Calculated properties

Cu3InO6 [Cmmm, #65] by r2SCAN+U -> bulk elastic modulus 187 GPa
ErSi [Pnma, #62] by DFT (r2SCAN) -> heat of formation -0.90 eV per atom
cubic BaFeO3 [Pm-3m] by r2SCAN+U -> volume 12.4 Å³ per atom; vs experiment: BaFeO3 (R3m): volume = 13.08 Å³/atom (293 K, diffraction)
Ca2Nd2O3N [R-3m] by DFT (r2SCAN) -> calculated density 5.87 g/cm3, signed distance to the hull of all other phases (positive above) 23 meV atom⁻¹, density of states at the Fermi level 0.11 per eV per atom
Na2MgMnF6 [P21/c, #14] by r2SCAN+U, with HSE06's ε∞ -> top of the phonon spectrum at Γ with the LO–TO correction applied 558 cm-1, Pekar factor 1/ε_∞ − 1/ε_0 0.395
Sr3AuSn3 [C2/m, #12] by anisotropic Eliashberg theory in r2SCAN -> superconducting transition temperature from anisotropic Eliashberg theory with the r2SCAN functional 0.0 K
NaCdSb(001) surface [Pbca, #61] by DFT (r2SCAN) -> ionization potential 3.02 eV
Y2Mo3O12 [C2/c, #15], temperature: 300 by Boltzmann equation in r2SCAN -> average lattice thermal conductivity at 300 K from the Boltzmann transport equation with r2SCAN 1.45 W/(m K), lowest directional κ_L at 300 K (r2SCAN, phonon BTE) 1.34 W/(m K), ratio of largest to smallest principal lattice thermal conductivity at 300 K from the phonon Boltzmann equation at the r²SCAN level 1.13, r2SCAN average phonon linewidth-to-frequency ratio at 300 K 4.1 %, r2SCAN BTE coherent share of κ_lat at 300 K 38.00 %
Rb2ZnAlAs2Br [I-4m2] by r2SCAN with spin-orbit coupling -> Rashba character of the spin texture around the conduction band minimum in r²SCAN 0.00 %, r2SCAN VBM valley splitting 0.000 meV
Be2Ga2SnO7 [Cmc21, #36] by DFT (r2SCAN) -> bulk elastic modulus 174 GPa
Pb3MnTe4 [Pm-3m, #221] by r2SCAN+rVV10 -> magnetic moment per atom 0.00 μB/atom
TbSb2 [Cmce, #64] by r2SCAN+rVV10, harmonic -> single-axis r.m.s. atomic displacement √⟨u²⟩ of Sb at T = 298 K (r2SCAN with van der Waals correction) 0.089 Å
Ac3Cu3Bi4 [I-43d, #220] by hybrid DFT (HSE06) -> calculated bandgap energy 0.66 eV
AgHg2AlTe4 [I-4] by DFT (r2SCAN) -> heat of formation -0.31 eV per atom
CsPd2P2 [I4/mmm, #139] by DFT (r2SCAN) -> heat of formation -0.53 eV per atom
BiScO3 [R-3] by DFT (r2SCAN) -> heat of formation -2.48 eV per atom